Calculated properties

- 8H-SiC, at 4 GPa: optB88-vdW volume 10 Å³/atom; vs experimental value: SiC (8-layer polytype, P63mc) at ambient pressure: volume 10.34 Å³/atom (diffraction)
- tetragonal SrRh2B2N in I4/mmm, at 5 GPa: optPBE-vdW volume 13 Å³/atom
- triclinic NiSe6Br2 in P-1: vdW-DF volume 29 Å³/atom
- In2Te in Cmcm: HSE volume 31 Å³/atom
- orthorhombic Hf2ZrTi3Nb3Pd3 in Cmm2: r²SCAN volume 18 Å³/atom
- trigonal BaMgAg2V2O8 in P-3, +1.5% uniaxial strain along [1-100]: HSE volume 14 Å³/atom
- monoclinic Cu3Al2NiO6 in C2/m: GGA-PBEsol (remark: doubtful: it relaxed to a cell whose proportions differ from the given one's by over 8%) volume 10 Å³/atom
- cubic ZrCuPdAl in F-43m: r²SCAN volume 16 Å³/atom
- orthorhombic TiAgZnAl in Pmmm: MS2 volume 16 Å³/atom
- monoclinic CH4 in C2/c, at 8 GPa: rVV10 volume 6 Å³/atom
- cubic MgScPtCu in F-43m: PET-OMAD-S (machine-learned potential) volume 16 Å³/atom
- orthorhombic B4P2AsSb in Amm2, at 10 GPa: PET-OMAD-S+D3(BJ) (machine-learned potential) volume 12 Å³/atom
- tetragonal Mo2Ag2Cu in I4mm, at 4 GPa: optB88-vdW volume 15 Å³/atom
- hexagonal MgCu6In in P-6m2: r2SCAN+rVV10 volume 13 Å³/atom
- LaFBr2 in P63/mmc, +1.5% uniaxial strain along [11-20]: rVV10 volume 27 Å³/atom
- tetragonal HfTaIn4 in P4/mmm: HSE volume 22 Å³/atom
- monoclinic BaSrCdTeO6 in Cm: HSE volume 14 Å³/atom
- tetragonal Sr2Au2BiSb in P-4m2: HSE volume 29 Å³/atom
- rhombohedral Zr2Ir3Ga2 in R-3m: mBEEF volume 17 Å³/atom
- tetragonal IrPt in P4/mmm: r2SCAN+rVV10 volume 15 Å³/atom
- trigonal Ga3AlAsSb3 in P3m1: r2SCAN+SOC volume 27 Å³/atom
- tetragonal AlBAs2 in P-4m2: PET-OMAD-S (machine-learned potential) volume 18 Å³/atom
- cubic ZrPtGe in F-43m: r²SCAN volume 20 Å³/atom; vs experimental value: ZrPtGe (Pnma): volume 16.91 Å³/atom (295 K, diffraction)
- orthorhombic CsLiCu2Br4 in I222, +0.5% uniaxial strain along [100]: GGA-PBEsol volume 31 Å³/atom